Calculated properties

vdW-DF-cx gives substitutional Sn on the Si site (Sn_Si) in chalcopyrite-type ZnSiP₂ (1 in 8) a calculated widest gap in the density of states around E_F of 1.282 eV and a calculated E_gap (HOMO-LUMO) of 1.282 eV. When ZnSiP2 (chalcopyrite, I-42d) is measured, the band gap is 2.1 eV (earlier experiments on single crystals). HSE06 hybrid DFT predicts that substitutional Sb on the Si site (Sb_Si) (site 1 of 2) in GeSi₂N₄ (P2₁/m, monoclinic) (1 in 8) has a calculated widest gap in the density of states around E_F of 2.453 eV and a calculated E_gap (HOMO-LUMO) of 0.000 eV. vdW-DF-cx gives Bi substituting for Cd in PbCdI4 (C2/m) (1 in 6) a calculated widest gap in the density of states around E_F of 1.869 eV and a calculated E_gap (HOMO-LUMO) of 0.000 eV. HSE06 hybrid DFT predicts that a neutral Rb vacancy (V_Rb) (7-fold site) in AgRb₂PS₄ (P1̄, triclinic) (32-atom cell) has a calculated widest gap in the density of states around E_F of 3.287 eV and a calculated E_gap (HOMO-LUMO) of 0.000 eV. In the lab, undoped AgRb2PS4 (P-1) shows a band gap of 2.6 eV (298 K, diffuse reflectance). HSE06 hybrid DFT gives a neutral Na vacancy in RbNaMg2Bi2 (P4mm) (24-atom cell) a calculated widest gap in the density of states around E_F of 0.564 eV, a calculated E_gap (HOMO-LUMO) of 0.000 eV and a largest on-site spin moment of 0.102 Bohr magnetons. HISS predicts that AlGa₃P₄ (I4̄2m, tetragonal) has a calculated widest gap in the density of states around E_F of 2.565 eV and a calculated E_gap (HOMO-LUMO) of 2.565 eV. HSE06 hybrid DFT gives AuKC₂ (P4/mmm, tetragonal) a calculated widest gap in the density of states around E_F of 2.662 eV and a calculated E_gap (HOMO-LUMO) of 2.662 eV. rVV10 predicts that a neutral Te vacancy (V_Te) (site 2 of 5) in MoW₃Se₃Te₅ (Cm, monoclinic) (24-atom cell) has a calculated widest gap in the density of states around E_F of 0.322 eV and a calculated E_gap (HOMO-LUMO) of 0.322 eV.